* Sc10Nb6C15 (space group Im-3m): r²SCAN atomic volume 12.3 A^3/atom
* Sc3ZrP4 (space group Cmmm): r²SCAN atomic volume 18.6 A^3/atom
* ternary skutterudite Ge3Ir2S3 (space group R-3): r²SCAN atomic volume 18.1 A^3/atom
* SiC (space group Pbca): r²SCAN atomic volume 10.8 A^3/atom; vs experiment: SiC (R3m): volume = 10.35 Å³/atom (diffraction)
* Ce3SiN4 (space group I4/mcm): r²SCAN atomic volume 14.9 A^3/atom
* ZrRh2SnSb2 (space group P-42m): r2SCAN+rVV10 atomic volume 20.3 A^3/atom
* Nb2CBi2 (space group R-3m): r2SCAN+rVV10 atomic volume 20.8 A^3/atom
* full-Heusler Fe2TaAl (space group Fm-3m): r²SCAN atomic volume 12.6 A^3/atom
* Ta2W2C3 (space group I4/mmm): r²SCAN atomic volume 11.8 A^3/atom
* Hg12Zn5RhO18 (space group Cm): r²SCAN atomic volume 15.3 A^3/atom
* Ag5AlTe4 (space group P1): r2SCAN+rVV10 atomic volume 26.3 A^3/atom
* Nb2O5 (space group P64): r²SCAN atomic volume 16.0 A^3/atom; vs experiment: Nb2O5 (C2/c): volume = 11.91 Å³/atom (diffraction)
* PrGa2Al2 (space group I4/mmm): r²SCAN atomic volume 19.8 A^3/atom
* alpha-MnAs (space group P63/mmc): r²SCAN atomic volume 17.3 A^3/atom; vs experiment: MnAs (Pnma): volume = 16.73 Å³/atom (diffraction)
* PdGa2S4 (space group P2/c): r²SCAN atomic volume 21.0 A^3/atom
* PtAg3 (space group P63/mmc): r²SCAN atomic volume 16.7 A^3/atom
* Sr2Ta2O7 (space group Cmcm): r2SCAN+rVV10 atomic volume 13.9 A^3/atom; vs experiment: Sr2Ta2O7 (Cmc21): volume = 13.84 Å³/atom (diffraction)
* Zr4Cu4In3Sn (space group P-43m): r²SCAN atomic volume 19.9 A^3/atom
* Ga15Al16Ge2As31 (space group R3m): r2SCANh atomic volume 22.8 A^3/atom
* UReB4 (space group Pbam): r²SCAN atomic volume 10.3 A^3/atom
* HgMo2Te4 (space group P-3m1): r2SCAN+rVV10 atomic volume 26.1 A^3/atom
* ordered Ca2Ge0.5Si0.5 (space group Pmc2_1): r²SCAN atomic volume 27.7 A^3/atom
* LiV2Al2C (space group P6_3/mmc): r2SCAN+rVV10 atomic volume 13.4 A^3/atom
* Ge2ClF3 (space group P2_13): r2SCAN+rVV10 atomic volume 17.3 A^3/atom
* antiperovskite Ni3InN: r²SCAN atomic volume 11.3 A^3/atom
* Cu3ZnScTe4 (space group P-43m): r2SCAN+rVV10 atomic volume 25.1 A^3/atom
* BaY3Si4 (space group Pmmn): r²SCAN atomic volume 25.9 A^3/atom
* ThZnAsN (space group P4/nmm): r2SCAN+rVV10 atomic volume 18.6 A^3/atom
* Ti4Ge2N3 (space group R-3m): r²SCAN atomic volume 11.9 A^3/atom
* InSiS3 (space group R-3): r2SCAN+rVV10 atomic volume 21.7 A^3/atom
* Ba2Fe2As4O11 (space group I4/mcm): r2SCAN+U atomic volume 16.1 A^3/atom
* LaCeO2 (space group P-6m2): r²SCAN atomic volume 19.7 A^3/atom